{"formula": "Sc2SbTe", "sg": "P4/mmm", "xc": "SCAN+rVV10", "DOS near EF (about ±0.2 eV) [states/eV per atom]": 0.472, "average electron speed at the Fermi level [10⁵ m/s]": 5.584, "energy per atom referenced to the R-3m structure [meV atom⁻¹]": 4.63}
{"formula": "silver cadmium indium selenide (AgCdInSe3)", "sg": "Cm", "xc": "PET-OMat-S (machine-learned potential)", "lowest Γ-point phonon frequency excluding acoustic modes (imaginary reported as negative) [cm-1]": 29.43, "average lattice thermal conductivity at 300 K [W/m·K]": 1.669, "direction-averaged lattice contribution to the thermal conductivity at 300 K with every element isotopically pure [W/m·K]": 1.675}
{"formula": "rock-salt BaO", "sg": "Fm-3m", "case": "+1% biaxial strain in the (001) plane", "xc": "PBEsol", "remark": "doubtful: two programs disagree under PBEsol; without LO-TO splitting", "maximum zone-center phonon frequency (no LO-TO splitting) [cm-1]": 123, "expt.": "unstrained BaO (Fm-3m): highest zone-centre phonon 146 cm⁻¹ (infrared TO mode)"}
{"formula": "ordered W1.5Mo0.5CSi", "sg": "P3m1", "xc": "PET-OMat-S (machine-learned potential)", "elastic modulus C44 [GPa]": 146.3, "ν_VRH": 0.317, "polycrystalline longitudinal sound velocity [km s⁻¹]": 5.576, "transverse sound velocity vt of the polycrystalline aggregate [km s⁻¹]": 2.888, "Debye characteristic temperature from elastic data [K]": 410.1}
{"formula": "ordered PbS0.25Se0.5Te0.25", "sg": "R3m", "xc": "HSE06", "unit-cell edge length a [Å]": 4.386, "length of lattice vector c [Å]": 43.01, "mass density [g/cm³]": 7.971, "mean nearest-neighbour (NN) spacing [Å]": 3.074, "minimum distance from S to its nearest neighbors [Å]": 3.015, "longest S–neighbour distance in the first coordination sphere [Å]": 3.016}
{"formula": "molybdenum tungsten boride (MoW2B6)", "sg": "R-3m", "xc": "PBEsol", "DOS near EF (about ±0.4 eV) [states/eV per atom]": 0.435}
{"formula": "ordered Cs0.5Na0.5GeF3", "sg": "Pm", "xc": "r²SCAN+D3(BJ)-ATM+SOC", "average volume per atom [Å3/atom]": 22.3}
{"formula": "Ge2BiSbSe5", "sg": "Cm", "case": "uniaxial strain ∥ [100]: -1%", "xc": "r2SCAN", "remark": "without LO-TO splitting", "maximum zone-center phonon frequency (no LO-TO splitting) [cm-1]": 207}
{"formula": "B2 TiRu", "sg": "Pm-3m", "case": "uniaxially strained by -4.5% along [111], zero transverse strain", "xc": "HSE06", "lowest Γ-point phonon frequency excluding acoustic modes (imaginary reported as negative) [cm-1]": 247.8}
{"formula": "VTa3Nb2C6", "sg": "P3m1", "xc": "PBEsol", "incompressibility [GPa]": 330}
{"formula": "ordered KSrAs0.5P0.5", "sg": "P-4m2", "xc": "PET-OMat-S (machine-learned potential)", "VRH shear modulus G [GPa]": 12.17, "Hill Young's modulus EH [GPa]": 31.47, "elastic modulus C11 [GPa]": 40.22, "elastic modulus C12 [GPa]": 23.13, "elastic modulus C13 [GPa]": 12.66, "elastic modulus C33 [GPa]": 51.13}
{"formula": "NaLiBe2Sb2", "sg": "P-3m1", "case": "+3.6% uniaxial strain along [11-20], other dimensions held", "xc": "AM05", "remark": "without LO-TO splitting", "maximum zone-center phonon frequency (no LO-TO splitting) [cm-1]": 464}
{"formula": "AlBP2", "sg": "P3m1", "case": "at 3 GPa", "xc": "rSCAN", "average volume per atom [Å3/atom]": 15.5}
{"formula": "lanthanum copper sulfide (LaCuS2)", "sg": "P3m1", "case": "under 3 GPa pressure", "xc": "PBEsol", "low-frequency dielectric constant": 15.0}
{"formula": "Ti2V3Pd intermetallic", "sg": "R-3m", "case": "at the lattice parameters of Ti2V3Ni", "xc": "PBEsol", "remark": "without LO-TO splitting", "maximum zone-center phonon frequency (no LO-TO splitting) [cm-1]": 427}
{"formula": "BaMg2As2O8", "sg": "R-3", "xc": "PET-OMat-S+D3(BJ) (machine-learned potential)", "VRH shear modulus G [GPa]": 45.10, "Hill Young's modulus EH [GPa]": 110.8, "elastic modulus C11 [GPa]": 185.3, "elastic modulus C12 [GPa]": 62.53, "elastic modulus C13 [GPa]": 39.83, "elastic modulus C33 [GPa]": 60.29}